Calculated properties

TaNb3 [Fm-3m] was studied in PET-OMat-S (machine-learned potential), where its volume equals 18.3 Å^3/atom. Cu [Fm-3m] was studied in DFT (LDA), where its volume equals 10.9 Å^3/atom. Measurements on Cu (Fm-3m) find a volume of 11.81 Å³/atom (diffraction). MoReS<sub>4</sub> [Cm] was studied in PBE+D3(BJ), where its volume equals 17.1 Å^3/atom. WHf<sub>3</sub>O<sub>8</sub> [C222] was studied in DFT (PBEsol), where its volume equals 13.4 Å^3/atom. InGa<sub>2</sub>As<sub>3</sub> [Cm] was studied in SevenNet-0+D3(BJ) (machine-learned potential), where its volume equals 24.6 Å^3/atom. Within MACE-MPA-0 (machine-learned potential), Cu2CeGe2 [I4/mmm, #139] is found to have a volume of 17.7 Å^3/atom. YSc<sub>2</sub>InAlN<sub>5</sub> [Imm2] was studied in DFT (PBEsol), where its volume equals 11.6 Å^3/atom. Within BLYP, anti-CdCl2-type Cs<sub>2</sub>O (remark: doubtful: it relaxed to a cell whose proportions differ from the given one's by over 8%) is found to have a volume of 41.6 Å^3/atom. When it is measured, the volume is 33.10 Å³/atom (diffraction). Within DFT (PBEsol), FeNiB<sub>2</sub> [Amm2] is found to have a volume of 7.8 Å^3/atom. Within DFT (PBEsol), Al6P2As3Sb [Cm] is found to have a volume of 23.0 Å^3/atom. Ag<sub>2</sub>PdO<sub>2</sub> [Immm] was studied in MACE-MPA-0 (machine-learned potential) (remark: doubtful: it relaxed to a cell whose proportions differ from the given one's by over 8%), where its volume equals 14.4 Å^3/atom. Experimentally, it has a volume of 13.56 Å³/atom (diffraction). Within PET-MAD-S 1.6 (machine-learned potential), InGa5N6 [Pm] is found to have a volume of 12.0 Å^3/atom. SnPb<sub>3</sub>Se<sub>2</sub>Te<sub>2</sub> [C2/m] was studied in DFT (PBEsol), where its volume equals 30.2 Å^3/atom. ordered Mg<sub>0.25</sub>Hg<sub>0.75</sub>Te [I-42m] was studied in SevenNet-l3i5 (machine-learned potential), where its volume equals 36.4 Å^3/atom. Li<sub>2</sub>CO<sub>3</sub> [C2/m] was studied in DFT (PBE), where its volume equals 9.1 Å^3/atom. In the lab, Li2CO3 (C2/c) shows a volume of 9.74 Å³/atom (diffraction). Within DFT (PBE), Nb<sub>4</sub>C<sub>5</sub> [I4/m] is found to have a volume of 12.1 Å^3/atom. CsKH2F4 [I422] was studied in DFT (r2SCAN), where its volume equals 16.3 Å^3/atom. wurtzite AlN [P6<sub>3</sub>mc] was studied in PET-MAD-S 1.6 (machine-learned potential), where its volume equals 10.4 Å^3/atom. When AlN (P63mc) is measured, the volume is 10.43 Å³/atom (diffraction). Within PET-OMAD-S+D3(BJ) (machine-learned potential), β-V2O5 [P21/m] is found to have a volume of 10.9 Å^3/atom. Experiment gives V2O5 (Pmmn) a volume of 12.65 Å³/atom (diffraction). Within PET-OMat-S (machine-learned potential), Ir3PtAg4 [P-6m2] is found to have a volume of 16.0 Å^3/atom. CoIrSi<sub>4</sub> [P4/mmm] was studied in PET-OMat-S (machine-learned potential), where its volume equals 14.2 Å^3/atom. hexagonal diamond Sn was studied in DFT (PBE), where its volume equals 36.7 Å^3/atom. Experiment gives Sn (I41/amd) a volume of 27.06 Å³/atom (298 K, diffraction). Within DFT (PBEsol), VTaO4 [Pmma] is found to have a volume of 17.8 Å^3/atom. Within PET-OMat-S (machine-learned potential), ordered In<sub>0.8</sub>Al<sub>0.2</sub>As [I-4] is found to have a volume of 28.3 Å^3/atom. YOI [P4/nmm] was studied in DFT (LDA), where its volume equals 22.3 Å^3/atom. Within r²SCAN+D3(BJ), MgZnHgTe<sub>3</sub> [Imm2] is found to have a volume of 31.9 Å^3/atom. Ru<sub>3</sub>Ga [P6<sub>3</sub>/mmc] was studied in MACE-MPA-0 (machine-learned potential), where its volume equals 14.1 Å^3/atom. Within DFT (PBE), C54-TiSi<sub>2</sub> is found to have a volume of 14.2 Å^3/atom. When it is measured, the volume is 14.14 Å³/atom (diffraction). FeCoNi [P3m1] was studied in PET-OMat-S (machine-learned potential), where its volume equals 11.1 Å^3/atom. Cs<sub>2</sub>TeI<sub>6</sub> [Fm-3m] was studied in MACE-MPA-0 (machine-learned potential), where its volume equals 49.6 Å^3/atom. Within revPBE, ordered Sn<sub>0.5</sub>Ge<sub>0.5</sub>O<sub>2</sub> [C2] is found to have a volume of 20.0 Å^3/atom. In6TeSSe4 [Cm] was studied in PBE+D3(BJ), where its volume equals 29.6 Å^3/atom.